Calculated properties

HSE06 predicts that BaIrRhP<sub>2</sub> [I-4m2] has a density of states within about 0.2 eV of the Fermi energy of 0.370 states/eV per atom.
SG4 predicts that Ti3MnPd4 [P4/mmm] (-1.6% biaxial strain in the (001) plane) has a density of states within about 0.2 eV of the Fermi energy of 0.629 states/eV per atom, a strain-induced change in total energy of 3.558 meV/atom and an average in-plane normal stress (+ tensile, − compressive) of -2.414 GPa.
r2SCAN gives α-Ta (shear strain of +1.12% between the [001] and [110] directions) a density of states within about 0.2 eV of the Fermi energy of 1.282 states/eV per atom, a ⟨v<sub>F</sub>⟩ of 6.116 10⁵ m/s, a strain-induced change in total energy of 0.475 meV/atom and a tangential stress of 0.762 GPa.
As measured, Ti3Cu4 (I4/mmm) has an ordered moment of 0.17 μB (single crystal, for Ti, 5 K, single-crystal neutron diffraction). r2SCAN predicts that Ti<sub>3</sub>Cu<sub>4</sub> [I4/mmm] has a density of states within about 0.2 eV of the Fermi energy of 0.381 states/eV per atom, a degree of spin polarisation around E<sub>F</sub> of -8.62 % and a maximum site-projected spin moment of 0.397 Bohr magnetons.
WC gives HfGe [Immm] a density of states within about 0.2 eV of the Fermi energy of 0.861 states/eV per atom and a ⟨v<sub>F</sub>⟩ of 3.702 10⁵ m/s.
PBEsol gives Hf<sub>4</sub>IrNi<sub>3</sub> [R-3m] (at the lattice parameters of Ti<sub>4</sub>IrNi<sub>3</sub>) a density of states within about 0.2 eV of the Fermi energy of 0.842 states/eV per atom.
LDA predicts that MgLa<sub>3</sub>Ru [Pm-3m] (+1% isotropic strain within the (001) plane) has a density of states within about 0.2 eV of the Fermi energy of 0.928 states/eV per atom, a strain-induced change in total energy of 1.834 meV/atom and an average in-plane normal stress (+ tensile, − compressive) of 0.945 GPa.
r2SCAN predicts that LaHf<sub>5</sub>N<sub>4</sub> [C2/m] has a density of states within about 0.2 eV of the Fermi energy of 0.376 states/eV per atom.
r2SCAN+SOC gives VMoNi<sub>8</sub> [P4/m] (-0.8% axial strain in the [100] direction) a density of states within about 0.2 eV of the Fermi energy of 1.109 states/eV per atom.
LDA gives VS<sub>3</sub> [Cmcm] (at p = 1 GPa) a density of states within about 0.2 eV of the Fermi energy of 0.350 states/eV per atom.
r2SCAN gives LaNi2Ge [Cmcm] (+1.6% biaxial strain in the (001) plane) a density of states within about 0.2 eV of the Fermi energy of 0.697 states/eV per atom, a strain-induced change in total energy of 4.142 meV/atom and an average in-plane normal stress (+ tensile, − compressive) of 2.385 GPa.
PBEsol gives ZrTa2SiC4 [P3m1] a density of states within about 0.2 eV of the Fermi energy of 0.598 states/eV per atom, a Hill shear modulus of 57.16 GPa, an isotropic Young's modulus in the Voigt–Reuss–Hill (VRH) scheme of 155.8 GPa, a C11 of 293.3 GPa, a C12 of 126.3 GPa and a C13 of 154.4 GPa.
In experiments on unstrained Co (P63/mmc), the ordered moment is 1.71 μB (powder, for Co). PBEsol predicts that α-Co [P6<sub>3</sub>/mmc] (-1.6% axial strain in the [1-100] direction) has a density of states within about 0.2 eV of the Fermi energy of 0.856 states/eV per atom, a degree of spin polarisation around E<sub>F</sub> of -62.45 %, a maximum site-projected spin moment of 1.552 Bohr magnetons, a strain-induced change in total energy of 2.868 meV/atom and a uniaxial stress (tension positive) of -5.318 GPa.
r2SCAN gives ordered Ta<sub>0.75</sub>Nb<sub>0.25</sub>Mo [P4/mmm] a density of states within about 0.2 eV of the Fermi energy of 0.657 states/eV per atom.
PBEsol gives Au<sub>7</sub>Cu<sub>2</sub> [C2/m] a density of states within about 0.2 eV of the Fermi energy of 0.299 states/eV per atom.
PBEsol predicts that NpRh<sub>2</sub>Ge<sub>2</sub> [I4/mmm] (+1.5% axial strain in the [001] direction) has a density of states within about 0.2 eV of the Fermi energy of 1.779 states/eV per atom, a degree of spin polarisation around E<sub>F</sub> of 74.42 %, a maximum site-projected spin moment of 3.639 Bohr magnetons, a strain-induced change in total energy of 1.996 meV/atom and a uniaxial stress (tension positive) of 2.621 GPa.